Benchmark for Tb2GeB2O8 (Pbcn)

### Volume
| source | value | notes |
|---|---|---|
| r2SCAN meta-GGA | 10.48 Å³/atom | calculated |
| lab | 10.60 Å³/atom | 293 K, diffraction |